DFT results

Compound; Symmetry; System; Theory; Remark; Result; lab value
CdHgZn3S5; R3m; -; DFT-r2SCAN; without LO-TO splitting; maximum zone-center phonon frequency (no LO-TO splitting) 341 1/cm; -
TaMoCN; Pmn21; -; mBEEF; -; mean density of states in a window of roughly ±0.2 eV centred on EF 0.367 states/eV per atom; -
Ni2Cu2Al; I4/mmm; (001) plane strained biaxially by +2%; DFT-r2SCAN; -; volume per atom 11.4 A^3/atom; -
ZrSb2; P4/nmm; -; MS1; -; enthalpy of formation -0.57 eV/atom; -
In3GaP2Sb2; Cm; external pressure of 2 GPa; HSEsol; -; calculated lowest direct bandgap 0.382 eV; -
black phosphorus (P); -; uniaxial [100] strain of -2.25%; SCAN+rVV10; -; "strain energy 6.404 meV atom⁻¹; σ (uniaxial, tension positive) -4.678 GPa"; -
CsLiHfBr4Cl2; C2; -; DFT-r2SCAN; without LO-TO splitting; maximum zone-center phonon frequency (no LO-TO splitting) 292 1/cm; -
Sn2PtS3Se3; P3m1; uniaxial [0001] strain of +2.4%, laterally clamped; HSE06+D3(BJ); -; calculated E_gap 0.87 eV; -
La2Rh; Fm-3m; -; DFT-HSE06; -; volume per atom 29.7 A^3/atom; -
WCdInF6; P312; -; vdW-DF-cx; doubtful: the cells may be in different spin or electronic states, so their differences needn't come from the stated change; enthalpy of formation -2.03 eV/atom; -
HfZr2CN2; Imm2; -; DFT-PBEsol; -; "min. optical phonon freq. at Γ (imag. as negative) 156.8 1/cm; electron-phonon coupling constant λ 0.512; electronic mean free path ℓ at room temperature 7.987 nm"; -
GdCuO2; P63/mmc; -; DFT-r2SCAN; -; bulk modulus 123 GPa; -
K2NaAgF6; Fm-3m; -; DFT-PBEsol; -; volume per atom 15.5 A^3/atom; -
Gd3ScO; Pm-3m; (001) plane strained biaxially by -2.4%; HISS; not the ground state; volume per atom 24.2 A^3/atom; -
Li2TeSeO6F2; Cm; -; HSE06+D3(BJ); -; electron effective mass m* 0.85 m_0; -
MgTe; P3m1; -; DFT-HSE06; -; calculated E_gap 3.30 eV; MgTe (F-43m): band gap 3.67 eV (2 K)